First-principles data

HSEsol run on ScPbPBr₂ (space group P6̄m2) finished: calculated smallest direct gap = 1.659 eV
GGA-PBEsol run on GeSi₅N₈ (space group Pm) finished: calculated smallest direct gap = 4.085 eV
HSE06@PBE run on MoSSe (space group P-6m2), +3% uniaxial strain along [11-20], other dimensions held finished: calculated smallest direct gap = 1.230 eV
GGA-PBE run on monoclinic HfO2 (space group P21/c), -0.5% biaxial strain in the (100) plane finished: calculated smallest direct gap = 4.026 eV; vs lab value: unstrained HfO2 (monoclinic, P21/c): smallest direct gap 5.61 eV (powder, 300 K, diffuse reflectance)
LAK run on LiInNCl (space group R3m) finished: calculated smallest direct gap = 1.753 eV
GGA-PBEsol run on RbLaNiO₃ (space group Imm2), under 2 GPa finished: calculated smallest direct gap = 0.353 eV
HSE run on ZrTiO4 (space group P-4m2) finished: calculated smallest direct gap = 3.971 eV; vs lab value: ZrTiO4 (alloy, Pbcn): band gap 3.65 eV (diffuse reflectance at room temperature)
WC run on Li₂AgF₃ (space group P6₃/mcm) finished: calculated smallest direct gap = 1.933 eV
HSE06+D3(BJ) run on ZnIn₄SiN₆ (space group Cm) finished: calculated smallest direct gap = 1.112 eV
HSE06@PBE run on MgZnO₂ (space group P4mm), ε_[001] = -0.75%, uniaxial finished: calculated smallest direct gap = 4.651 eV; vs lab value: MgZnO2 (alloy, P63mc): band gap 4.5 eV (film)
PBE0@PBE run on SiGe₃C₄ (space group P4̄3m), +2% [001] uniaxial strain, lateral dimensions fixed finished: calculated smallest direct gap = 3.022 eV
HSE06@PBE run on NaBaHfBiO₆ (space group F4̄3m) finished: calculated smallest direct gap = 3.239 eV